Simulation summary

According to DFT-PBE, ordered Hf0.5Ti0.5W2 (F-43m) (shear strain of +3% between the [001] and [110] directions) has a density of states within about 0.2 eV of the Fermi energy of 0.429 states/eV per atom, a ΔE vs. the undeformed cell of 5.196 meV/atom and a σ_shear of 3.116 GPa.
At the DFT (r2SCAN) level, NaSb (F-43m) shows a ρ_calc of 2.868 g/cm3, an average distance from each atom to its closest neighbor of 3.008 Å, a length of lattice vector a of 6.947 Å and a min. NN distance for Na of 3.008 Å. Measurements on NaSb (monoclinic, P21/c) find a density of 4.03 g/cm³ (calculated from crystal structure).
According to MACE-MPA-0 (machine-learned potential), cubic perovskite SrTaO3 (Pm-3m) has a K_0 of 183 GPa.
According to PBE+D3(BJ), VSn3S4Se4 (P-3m1) (-1% uniaxial strain along [1-100]) has a length of lattice vector a of 3.631 Å, a c-axis lattice parameter of 23.32 Å, a ρ_calc of 5.274 g/cm3, an average distance from each atom to its closest neighbor of 2.578 Å, a shortest S–neighbor distance in the first coordination shell of 2.566 Å and a longest S bond length in the first coordination shell of 2.582 Å.
According to DFT-PBE, Bi2NiZn (P-3m1) has a density of states within about 0.2 eV of the Fermi energy of 0.458 states/eV per atom and an avg. Fermi velocity v_F of 6.235 10⁵ m/s.
According to DFT-PBE, L21 Co2GaMn (at p = 4 GPa) has a density of states within about 0.2 eV of the Fermi energy of 0.559 states/eV per atom, an avg. Fermi velocity v_F of 2.064 10⁵ m/s, a spin polarisation near the Fermi level of 72.09 % and a maximum site-projected spin moment of 2.621 μB. As measured, Co2GaMn (L21, Fm-3m) at ambient pressure has an ordered moment of 3 μB (for Mn).
According to DFT-PBEsol, CdSSeZn (Pmm2) ((100) biaxial strain, ε_∥ = +2.25%, ε_⊥ = 0) has an average distance from each atom to its closest neighbor of 2.456 Å, a shortest Cd–neighbor distance in the first coordination shell of 2.567 Å and a longest Cd bond length in the first coordination shell of 2.645 Å.
According to DFT-PBEsol, AgInSe2 (P4/nmm) (biaxially strained by -3% in the (001) plane) has a strain perpendicular to the (001) plane of 8.143 %.
According to DFT (LDA), AlInO6Sc2 (R3) (biaxially strained by +2% in the (0001) plane) has an average electron effective mass of 0.49 m_0.
According to DFT-PBEsol, FeMnNi6 (P4/mmm) (biaxially strained by -0.5% in the (001) plane) has a strain perpendicular to the (001) plane of 0.551 %.
According to PET-OMat-S (machine-learned potential), Mn2PdNiSb2 (P-62m) has a formation energy per atom of -0.06 eV atom⁻¹.
At the CHGNet 0.3.0 (machine-learned potential) level, wurtzite HgS (remark: without LO-TO splitting) shows a highest-frequency Γ mode without LO–TO splitting of 299 cm⁻¹. When HgS (cinnabar, P3121) is measured, the highest zone-centre phonon is 347.6 cm⁻¹ (powder, Raman spectroscopy).
According to GFN1-xTB (tight binding), S2W (P6_3/mmc) (+2% strain along [11-20], no Poisson relaxation) has a ΔE vs. the undeformed cell of 4.117 meV/atom and an applied uniaxial stress (σ > 0 for tension) of 3.764 GPa.
At the PBEsol+D3(BJ) level, w-BN (P6_3mc) (+1.5% uniaxial deformation along [0001]) (remark: without LO-TO splitting) shows a highest-frequency Γ mode without LO–TO splitting of 1114 cm⁻¹. Experiment gives unstrained BN (hexagonal, AA' stacking, P63/mmc) a highest zone-centre phonon of 1366 cm⁻¹ (Raman spectroscopy).
According to DFT-PBEsol, Ba2GaO6Sb (P4/mmm) (remark: without LO-TO splitting) has a highest-frequency Γ mode without LO–TO splitting of 648 cm⁻¹.
According to DFT-PBEsol, CoFe (P-6m2) (-1% uniaxial deformation along [0001]) (remark: doubtful) has a density of states within about 0.2 eV of the Fermi energy of 1.729 states/eV per atom, an avg. Fermi velocity v_F of 2.536 10⁵ m/s, a ΔE vs. the undeformed cell of 1.508 meV/atom and an applied uniaxial stress (σ > 0 for tension) of -5.346 GPa.
At the PET-MAD-S 1.6 (machine-learned potential) level, WMo3N4 (C2/m) (+1.2% biaxial strain in the (100) plane) shows a ΔE vs. the undeformed cell of 4.029 meV/atom and a mean in-plane stress (negative in compression) of 5.461 GPa.
According to AM05, Hf2O8PbSi (P3m1) (using the PbGe2SiO8 cell parameters) has a theoretical lowest direct bandgap of 0.815 eV.
At the DFT-PBEsol level, Co3Pd (P-3m1) (-3% uniaxial deformation along [0001]) shows a volume of 11.4 A^3/atom.
According to PBE+D3(BJ), CdO2Sn (P4/nmm) has a ρ_calc of 6.742 g/cm3, an average distance from each atom to its closest neighbor of 2.232 Å, a length of lattice vector a of 4.043 Å, a c-axis lattice parameter of 7.930 Å and an average nearest-neighbor distance at the 4-coordinate Cd site of 2.213 Å.
At the DFT (r2SCAN) level, La2Lu2N3F3 (Pm) (+2% biaxial strain in the (001) plane, other dimensions held) shows an average electron effective mass of 0.77 m_0.
According to AM05, C4Ge3Si6Sn (R3m) has a density of states within about 0.4 eV of the Fermi energy of 0.247 states/eV per atom.
According to MACE-MPA-0 (machine-learned potential), ordered Hf0.2Ti0.8N (I4/m) (+1% uniaxial deformation along [001]) has a volume of 10.1 A^3/atom.
At the MACE-MPA-0 (machine-learned potential) level, CGeHfW (R3m) shows an isotropic shear modulus μ (Hill approximation) of 62.69 GPa, a VRH Young's modulus of 166.6 GPa, an elastic tensor component C11 of 288.9 GPa, an elastic tensor component C12 of 121.0 GPa, an elastic tensor component C13 of 102.6 GPa and an elastic tensor component C33 of 240.5 GPa.
According to DFT-PBEsol, NbCo6Ge6 (P6/mmm) has a volume of 12.5 A^3/atom.
According to PBE+D3(BJ), InSb3Te6 (R3m) has a length of lattice vector a of 4.275 Å, a c-axis lattice parameter of 58.88 Å, a ρ_calc of 6.657 g/cm3 and an average distance from each atom to its closest neighbor of 3.010 Å.
At the HSE06@PBE level, MoSeTe (P3m1) (+4.5% shear strain between [11-20] and [0001]) shows a theoretical lowest direct bandgap of 1.328 eV.
According to DFT (LDA), AlBAsSb (R3m) has a formation energy per atom of 0.26 eV atom⁻¹.
At the LDA (VWN) level, GaInSeTe (R3m) (biaxially strained by +1.5% in the (0001) plane) (remark: doubtful: the gap is so narrow that the bands may be crossed or inverted) shows a theoretical band gap of 0.12 eV.
At the SCAN level, Li6NBi (P-6m2) (on the lattice of Li6NSb) shows a density of states within about 0.2 eV of the Fermi energy of 0.039 states/eV per atom.
At the PET-MAD-S 1.6 (machine-learned potential) level, Sc2InAl2N5 (R-3m) (+3% biaxial strain in the (0001) plane) shows a ΔE vs. the undeformed cell of 29.21 meV/atom and a mean in-plane stress (negative in compression) of 14.38 GPa.
At the RPBE level, InBiFe2O6 (R3) shows a magnetization M of 0.00 μB/atom.